Simulation summary

At the RPBE level, Ba1 F2 I2 Pb1 in R-3m shows a lowest zone-center optical phonon frequency (negative if imaginary) of -122.4 cm^-1.
When unstrained HgAs2O6 (P-31m) is measured, the volume is 11.28 Å³/atom (293 K, diffraction). At the PET-OMat-S (machine-learned potential) level, HgAs2O6 in P-31m (+1.5% biaxial strain in the (0001) plane) shows a V/N of 12.3 Å³/atom.
According to rev-vdW-DF2, HfSn2S3Se3 in P3m1 has a formation energy of -0.76 eV atom⁻¹.
According to LDA, TiWCr2C2 in P4mm (-0.75% uniaxial strain along [110]) has a DOS within ~0.2 eV of E_F of 0.607 states/eV per atom.
According to PBEsol, Si6CGe5 in P3m1 (-3% biaxial strain in the (0001) plane) has a V/N of 18.7 Å³/atom.
At the PBEsol level, ordered CdS0.25Se0.25Te0.5 in Pm (biaxially strained by -2.4% in the (001) plane) shows a distance from cadmium to the furthest atom in its first coordination sphere of 2.790 Å and a strain perpendicular to the (001) plane of 2.686 %.
At the LDA+SOC level, simple cubic antimony (pressurized to 3 GPa) shows a ⟨v_F⟩ of 15.95 10⁵ m/s.
According to PET-OMAD-S (machine-learned potential), Al2 Ga3 N6 Sc1 in Cm has a V/N of 11.5 Å³/atom.